Computed values

At the GGA-PBE level, Ti$_{4}$C$_{3}$N in Pm$\bar{3}$m shows a cell volume per atom of 10.0 Å³ per atom.

According to r2SCAN meta-GGA, HfTiSe2Te2 in P2/m has a mass density of 6.384 g/cc, an average nearest-neighbor distance of 2.673 Å, a unit-cell edge length a of 6.542 Å, a cell length b of 3.761 Å, a lattice constant c of 6.766 Å and a β angle of the conventional unit cell of 92.47 deg.

According to GGA-PBE, AgTaP$_{2}$ in R$\bar{3}$m (at 10 GPa) has a cell volume per atom of 16.0 Å³ per atom.

According to r2SCANh, wurtzite boron nitride has a theoretical lowest direct band-gap energy E$_{dir}$ of 9.711 eV. When BN (hexagonal (layered), P63/mmc) is measured, the smallest direct gap is 6.42 eV (film, 300 K, photocurrent excitation spectroscopy).

According to GGA-PBEsol, a sheet of Mo2ZrSe6 has a theoretical bandgap energy of 0.00 eV.

At the GGA-PBE level, a freestanding sheet of Pt$_{2}$ZrTiS$_{8}$ (keeping the Hf$_{2}$ZrTiS$_{8}$ lattice) shows an IP of 6.27 eV.

At the r2SCAN meta-GGA level, LaYIn$_{2}$O$_{6}$ in P3m1 (at 6 GPa) shows a relative change in volume ΔV/V$_{0}$ of -3.828 %.

According to PBE+D3(BJ), HfPtS$_{4}$ in P2/m (biaxially strained by -1% in the (100) plane) has a cell volume per atom of 19.6 Å³ per atom.

At the GGA-PBEsol level, Ru$_{2}$Cu$_{3}$ in R$\bar{3}$m (biaxially strained by -1.5% in the (0001) plane) shows a D(E) averaged from about 0.2 eV below to about 0.2 eV above E$_{F}$ of 0.764 states/eV per atom, an E$_{strain}$ of 8.759 meV per atom and an average in-plane stress (tensile positive) of -7.649 GPa.

According to SevenNet-0 (machine-learned potential), SrCaNi$_{4}$As$_{4}$ in C2/m (under uniaxial strain of +3% in the [100] direction, other dimensions fixed) has an E$_{strain}$ of 4.306 meV per atom and a uniaxial stress (tension positive) of 2.358 GPa.

At the GGA-PBEsol level, ordered K$_{0.5}$Li$_{0.5}$Se in P6$_{3}$/mmc shows a theoretical lowest direct band-gap energy E$_{dir}$ of 0.886 eV.

At the PBE0 level, Mg$_{3}$As$_{2}$O$_{8}$ in P2$_{1}$/c (keeping the Mg$_{3}$P$_{2}$O$_{8}$ lattice) shows a theoretical lowest direct band-gap energy E$_{dir}$ of 6.503 eV.

According to GGA-PBEsol, CuAuGe$_{2}$ in Pmn2$_{1}$ has a mass density of 9.716 g/cc, an average nearest-neighbor distance of 2.477 Å, a unit-cell edge length a of 4.506 Å, a cell length b of 6.486 Å, a lattice constant c of 4.746 Å and a ⟨d⟩ from the Cu site to its 10 NNs of 2.850 Å.

At the SevenNet-l3i5 (machine-learned potential) level, In5Sb4As in R3m shows a cell volume per atom of 35.2 Å³ per atom.

At the RPBE level, ZrMo$_{3}$N$_{4}$ in P2/m shows a D(E) averaged from about 0.2 eV below to about 0.2 eV above E$_{F}$ of 0.460 states/eV per atom.

At the PET-OMat-S (machine-learned potential) level, cubic Rb3Bi in Fm-3m (-0.75% uniaxial strain along [111]) shows a cell volume per atom of 47.6 Å³ per atom.

According to GGA-PBE, Y$_{2}$Sc$_{3}$N$_{5}$ in I4/mmm has an E$_{form}$ of -1.86 eV atom⁻¹.

According to SevenNet-l3i5 (machine-learned potential), ZrYAg6 in R-3m has an E$_{form}$ of -0.11 eV atom⁻¹.

At the DFT-LDA level, Rh (rhodium metal) shows a D(E) averaged from about 0.2 eV below to about 0.2 eV above E$_{F}$ of 1.236 states/eV per atom, an average Fermi velocity of 6.351 10⁵ m/s, a Hill-averaged shear modulus G$_{H}$ of 184.2 GPa, an E$_{Hill}$ of 464.4 GPa, an elastic stiffness c11 of 502.4 GPa and an elastic stiffness c12 of 234.1 GPa. Experimentally, it has a shear modulus of 147 GPa (fcc, 298 K, annealed), a Young's modulus of 386 GPa (fcc), a C11 of 413 GPa (fcc, 300 K) and a C12 of 193.5 GPa (single crystal, 300 K).

According to MACE-MPA-0+D3(BJ) (machine-learned potential), ordered In$_{0.75}$Ga$_{0.25}$As in P$\bar{4}$3m has a cell volume per atom of 27.3 Å³ per atom.

According to GGA-PBEsol, Hg$_{4}$Zn$_{4}$S$_{5}$Se$_{3}$ in Cm (uniaxially strained by +2% along [100]) has a maximum first-shell Hg–neighbour separation r$_{max}$ of 2.650 Å and an average transverse strain of -0.701 %.

At the PET-OMat-S+D3(BJ) (machine-learned potential) level, GaP (gallium phosphide) shows a Hill-averaged shear modulus G$_{H}$ of 51.21 GPa, an E$_{Hill}$ of 127.2 GPa, an elastic stiffness c11 of 129.0 GPa, an elastic stiffness c12 of 58.59 GPa, an elastic stiffness c44 of 65.81 GPa and a ν$_{VRH}$ of 0.242. Experimentally, it has a shear modulus of 56 GPa (polycrystal, 298 K), a Young's modulus of 140 GPa, a C11 of 141.2 GPa (zincblende, single crystal, 300 K, n-type, 1-8e16 cm-3), a C12 of 62.03 GPa, a C44 of 70.47 GPa (zincblende, single crystal, 300 K, n-type, 1-8e16 cm-3) and a Poisson's ratio of 0.305 (298 K).

At the GGA-PBE level, CrGa$_{4}$ in Immm (remark: not the ground state) shows a magnetization M of 0.60 μ_B/atom.

At the GGA-PBEsol level, CoPtCu in P3m1 (biaxially strained by -0.8% in the (0001) plane) shows a cell volume per atom of 12.5 Å³ per atom.